{"formula": "W₂NiB₂", "sg": "Immm, no. 71", "case": "C_B, substituted fraction x = 1/14", "xc": "SOGGA11", "remark": "doubtful: it includes the strain energy of another functional's geometry", "ΔE_sub [eV]": 1.72}
{"formula": "SrCaN4", "sg": "C2", "case": "Ba substituting for Sr, 1 in 4", "xc": "optB88-vdW", "mean density of states in a window of roughly ±0.4 eV centred on E_F [states/eV per atom]": 0.454}
{"formula": "HgZn₂SeTe₂", "sg": "Pm, no. 6", "xc": "optB88-vdW", "calculated energy gap between occupied and unoccupied states [eV]": 0.020}
{"formula": "KGdS2", "sg": "R-3m", "measured": "volume = 26.20 Å³/atom (303 K, diffraction)", "xc": "GGA-PBEsol", "atomic volume [A^3/atom]": 25.6}
{"formula": "CuInSn(101)", "sg": "P4₂/mmc, no. 131", "case": "d_slab = 14.6 Å", "xc": "r2SCAN+SOC", "calculated bandgap energy [eV]": 0.00}
{"formula": "LaRhNiSnAs", "sg": "P4/nmm, no. 129", "case": "As_Rh[0], relative to the pure elements, supercell of 30 atoms", "xc": "PET-MAD-S 1.6 (machine-learned potential)", "defect formation energy [eV]": 0.90}
{"formula": "Ag", "sg": "Fm-3m", "case": "(311) surface, 9.8 Å film", "xc": "HSE", "mean density of states in a window of roughly ±0.2 eV centred on E_F [states/eV per atom]": 0.235}
{"formula": "TiAl₃Co₂Cu₄", "sg": "Amm2, no. 38", "xc": "PBEsol+DMFT", "max. long-lived d moment (PM state) [Bohr magnetons]": 0.337, "maximum instantaneous local moment of a d shell [Bohr magnetons]": 1.611, "mass enhancement factor": 1.461}
{"formula": "CaLaSe₂", "sg": "P4/mmm, no. 123", "case": "v_La[0], 32 atoms/cell", "xc": "HSE", "mean density of states in a window of roughly ±0.4 eV centred on E_F [states/eV per atom]": 0.234}
{"formula": "ZnSe", "sg": "R3m", "case": "(11-20) surface, 8.0 Å film", "measured": "bulk ZnSe (zincblende, F-43m): band gap = 2.7 eV (298 K)", "xc": "HSEsol", "calculated minimum direct energy gap [eV]": 2.981}
{"formula": "Ti₂V₄W₃(112̄0)", "sg": "P3̄m1, no. 164", "case": "d_slab = 8.7 Å", "xc": "GGA-PBEsol", "mean density of states in a window of roughly ±0.2 eV centred on E_F [states/eV per atom]": 1.452}
{"formula": "3R-LaCuO₂", "case": "Nb_Cu, substituted fraction x = 1/8", "xc": "GGA-PBEsol", "remark": "doubtful: two programs disagree under PBEsol", "ΔE_sub [eV]": 1.44}
{"formula": "Pb₄SeTe₃", "sg": "Pm, no. 6", "xc": "DD-RSH-CAM", "calculated max. energy gap near E_F [eV]": 0.633, "calculated energy gap between occupied and unoccupied states [eV]": 0.633}
{"formula": "CrAuSe4", "sg": "P2/m", "case": "neutral Au-on-Se antisite (next to 2 Cr and 1 Se), 24-atom cell", "xc": "r2SCAN+rVV10", "remark": "doubtful: the moment doesn't fit the electron count, so bands are partly filled on this k-mesh", "net spin magnetic moment per cell [Bohr magnetons]": 0.733, "maximum local spin moment [Bohr magnetons]": 3.140}
{"formula": "LaPdCuSn2", "sg": "Cmme", "case": "Co substituting for Pd, 1 in 6", "xc": "r²SCAN", "ΔE_sub [eV]": 1.36}
{"formula": "RhNi₃(100)", "sg": "Pmmn, no. 59", "case": "d_slab = 8.2 Å", "xc": "GAM", "mean density of states in a window of roughly ±0.2 eV centred on E_F [states/eV per atom]": 1.492, "spin polarization near E_F [%]": -79.68, "maximum local spin moment [Bohr magnetons]": 1.082}